## Hf3TiS8 in P2/m, two-dimensional (2D) nanosheet, 2 layers thick
rev-vdW-DF2 results
theoretical E_gap: 0.71 eV

## lutetium niobate (LuNbO4) in P21
DFT (PBEsol) results
theoretical E_gap: 2.69 eV

## wolframite indium tantalate(010) surface, 5.8 Å thick layer
HSE06@PBE results
theoretical E_gap: 4.57 eV

## aluminum monoselenide (AlSe) in C2/m
r2SCAN+D4 results
theoretical E_gap: 1.57 eV

## Al2Cu(010) surface in Cmcm, 11.7 Å thick layer
PBE+D3 results
theoretical E_gap: 0.00 eV
measured: bulk Al2Cu (Al2Cu type, I4/mcm): band gap 0 eV (a metal, no gap)

## arsenopyrite iron arsenic sulfide(010) surface, 11.2 Å thick layer
hybrid DFT (HSE06) results
remark: doubtful: the step to a band edge, which was taken from another method's bands, may not hold here
theoretical E_gap: 0.80 eV
measured: bulk FeAsS (P21/c): band gap 0.78 eV

## BN in F-43m, (110) surface, 5.1 Å film
PBE0@PBE results
theoretical E_gap: 4.73 eV
measured: bulk BN (cubic (zincblende), F-43m): band gap 6.0 eV (indirect)

## Pd3PtTe4 in P-3m1
DFT (PBE) results
theoretical E_gap: 0.00 eV

## Ge3SSeTe in P3m1, two-dimensional (2D) nanosheet, 1 layer thick
HSE03 results
theoretical E_gap: 0.39 eV

## 4H-tin disulfide in P63mc
PBE0@PBE results
theoretical E_gap: 2.62 eV
measured: band gap 2.22 eV (4-layer polytype, optical absorption)

## Sn3Ge2C3 in Cmm2
DFT (LDA) results
theoretical E_gap: 0.00 eV

## palladium(II) fluoride (PdF2) in Pa-3, (001) facet, 7.9 Å thick layer
DFT (r2SCAN) results
remark: doubtful: the cells may differ in a second way, such as a distortion that only some of them made, so their differences needn't come from the stated change
theoretical E_gap: 0.61 eV

## LiAg2 in P2/m, (001) surface, 13.5 Å film
DFT (PBE) results
theoretical E_gap: 0.00 eV

## hafnium oxide (HfO2) in Pbca
DFT (r2SCAN) results
theoretical E_gap: 4.55 eV
measured: HfO2 (phase not stated): band gap 5.8 eV

## titanium dioxide (TiO2) in Pnma, (001) facet, 9.0 Å thick layer
PBEsol+U results
theoretical E_gap: 3.00 eV
measured: bulk TiO2 (anatase, I41/amd): band gap 3.2 eV

## Y2SeTe2 in Amm2
optB86b-vdW results
theoretical E_gap: 0.57 eV

## Ge3C(11-20) surface in P-6m2, 5.5 Å thick layer
revPBE results
theoretical E_gap: 0.00 eV

## Mg2CdHgTe4 in Cm
DFT (PBE) results
theoretical E_gap: 0.89 eV

## 1T-titanium ditelluride, two-dimensional (2D) nanosheet, 4 layers thick
PW91 results
theoretical E_gap: 0.00 eV
measured: bulk TiTe2 (P-3m1): band gap 0 eV (metallic, no gap)

## GeSi2(010) surface in Imm2, 17.7-Å-thick slab passivated with hydrogen
DFT (r2SCAN) results
theoretical E_gap: 1.00 eV

## ScSnSbTe4 in R3m
LAK results
theoretical E_gap: 0.37 eV

## TiSnSe4 in P2/m, sheet, 1 layer
DFT (r2SCAN) results
theoretical E_gap: 0.00 eV

## BaHfN2 in R3m
hybrid DFT (HSE06) results
theoretical E_gap: 2.73 eV
measured: BaHfN2 (P4/nmm): band gap 2.17 eV (polycrystal, optical absorption edge)

## HfGa(11-20) surface in P-6m2, 10.9 Å thick layer
DFT (PBEsol) results
theoretical E_gap: 0.00 eV

## MgGeO2 in Pnma, (001) surface, 15.1 Å film
SCAN results
theoretical E_gap: 1.78 eV

## Ge2N2O in Cmc21
HSE06@PBE results
theoretical E_gap: 3.84 eV

## wurtzite InN in P63mc, (11-20) surface, 7.2 Å film
r2SCAN0 results
theoretical E_gap: 2.07 eV
measured: bulk InN (P63mc): band gap 0.7 eV (300 K, direct)

## NaCl-type tin selenide
hybrid DFT (HSE06) results
remark: doubtful: the k-points may have missed a band edge, or a crossing of bands
theoretical E_gap: 0.23 eV
measured: SnSe (Pnma): band gap 0.9 eV (approximate)

## sodium hexafluoroarsenate (NaAsF6) in Fm-3m, (001) facet, 4.0 Å thick layer
hybrid DFT (HSE06) results
theoretical E_gap: 7.85 eV

## GeSSe in P3m1, two-dimensional (2D) nanosheet, 3 layers thick
hybrid DFT (HSE06) results
remark: doubtful: the step to a band edge, which was taken from another method's bands, may not hold here
theoretical E_gap: 0.44 eV

## GeSi5(100) surface in Imm2, 3.9-Å-thick slab passivated with hydrogen
HSEsol results
theoretical E_gap: 2.84 eV

## Pt2GeSi in Pmma, (100) surface, 5.0 Å film
DFT (PBEsol) results
theoretical E_gap: 0.00 eV